Calculated properties

We ran HSE06+BSE on KLiB2O4 (space group I-4) and found that its binding energy of the lowest direct exciton is 0.825 eV and its refractive index at 589 nm with excitons is 1.792.

When Co2SbAsS2 (space group P21) is calculated with SCAN0, the calculated band gap is 2.43 eV.

We ran r²SCAN on ordered Cd0.2Hg0.8Se (space group I-4m2) and found that its volume is 29.4 Å³ per atom.

When TiSi4C5 (space group I-4) ((001) plane strained biaxially by +2.4%) is calculated with GFN1-xTB (tight binding), the energy relative to the unstrained cell is 10.60 meV/atom and the mean in-plane stress, positive in tension is 6.189 GPa.

When γ-P3N5 (space group Imm2) (-2% uniaxial strain along [100]) is calculated with r²SCAN, the volume is 9.1 Å³ per atom. When unstrained P3N5 (Imm2) is measured, the volume is 9.25 Å³/atom (diffraction).

We ran optB88-vdW on InSe (space group C2/m) (-0.75% biaxial strain in the (100) plane) (remark: doubtful: it relaxed to a cell whose proportions differ from the given one's by over 8%) and found that its volume is 27.1 Å³ per atom.

When ordered Hf0.5Zr0.5PS (space group Imm2) is calculated with PBEsol, the density of states within about 0.2 eV of the Fermi level is 0.155 states/eV per atom, the shear modulus (Hill average) is 83.58 GPa, the Young's modulus (Hill average) is 205.8 GPa, the Poisson's ratio (Hill average) is 0.231, the longitudinal speed of sound in a polycrystal is 6.134 km/s and the transverse speed of sound in a polycrystal is 3.627 km/s.

When Cd4Zn4S7Se (space group P3m1) (on the lattice of Mg4Zn4S7Se) is calculated with HSE06, the calculated band gap is 1.96 eV.

When Ta4AuC2As (space group P-6m2) is calculated with SCAN, the volume is 14.3 Å³ per atom.

We ran PBE0 on ordered Mg0.25Hg0.25Zn0.5Te (space group P3m1) (remark: without LO-TO splitting) and found that its top optical phonon is 272 cm⁻¹.

We ran r²SCAN on ordered Hg0.6Zn0.4Te (space group Imm2) and found that its energy of formation is -0.34 eV per atom.

We ran LDA on ordered In0.25Ga0.75P0.25Sb0.75 (space group P3m1) (remark: doubtful: it includes the strain energy of another functional's geometry) and found that its energy of formation is -0.09 eV per atom.